## ScIn2AlN4 (space group Amm2, orthorhombic)
GGA-PBEsol results
lowest optical phonon at the zone centre (negative if imaginary): 86.43 cm⁻¹
mean electronic relative permittivity: 6.796
long-wavelength refractive index (mean over directions): 2.607

## LuSi2 (lutetium disilicide) (space group I4_1/amd, tetragonal)
GGA-PBEsol results
density of states within about 0.2 eV of the Fermi level: 0.350 states/eV per atom
Drude plasma energy (mean over directions): 5.189 eV
Drude plasma energy (in the basal plane): 4.290 eV
Drude plasma energy (along c): 6.631 eV
resistivity times mean free path, ρλ (mean over directions): 14.10 10⁻¹⁶ Ω m²
resistivity times mean free path, ρλ (in the basal plane): 19.11 10⁻¹⁶ Ω m²

## GdSc4 (space group I4/mmm, tetragonal)
GGA-PBEsol results
volume: 25 Å³/atom

## MoC (space group Cmcm), on the lattice of MoB
r²SCAN results
mean distance to the nearest neighbour: 2.022 Å
mean distance from the C site to its 2 nearest neighbours: 2.113 Å

## Y2H2O2SeS (space group Pm, monoclinic)
r²SCAN results
volume: 18 Å³/atom

## rhombohedral barium metatitanate (space group R3m, rhombohedral)
GGA-PBEsol results
volume: 13 Å³/atom
measured: volume 12.84 Å³/atom (diffraction)

## KCsS (space group P63/mmc)
GGA-PBEsol results
hole mass (harmonic mean over directions): 1.108 m_e

## hcp Pd (space group P63/mmc)
PET-OMAD-S (machine-learned potential) results
volume: 15 Å³/atom
measured: Pd (Fm-3m): volume 14.71 Å³/atom (diffraction)

## Al3NPAs (space group Imm2, orthorhombic)
r²SCAN results
energy of formation: -0.7 eV/atom

## In6N2PAs3 (space group P3m1, trigonal)
r²SCAN results
volume: 23 Å³/atom

## Ta3TiCN3 (space group P4mm, tetragonal)
PET-OMAD-S (machine-learned potential) results
remark: without LO-TO splitting
top optical phonon: 659 cm-1

## Cd3Al2Se6 (space group R3, rhombohedral)
SevenNet-0 (machine-learned potential) results
shear modulus (Hill average): 13.35 GPa
Young's modulus (Hill average): 33.49 GPa
elastic constant C11: 38.87 GPa
elastic constant C12: 12.97 GPa
elastic constant C13: 12.81 GPa
elastic constant C33: 51.12 GPa

## AuCu (space group Pmma)
EAM (force field) results
energy relative to the I41/amd structure: 1.89 meV/atom

## Zr2N2O (space group I4/mmm, tetragonal)
GGA-PBEsol results
static permittivity: 15

## Sc4Se3SCl4 (space group Fmm2, orthorhombic), (001) in-plane biaxial strain of +2%
r²SCAN+D3(BJ) results
lowest optical phonon at the zone centre (negative if imaginary): 83.55 cm⁻¹

## ScAuAg (space group I4mm, tetragonal)
GGA-PBEsol results
computed band gap: 0.0 eV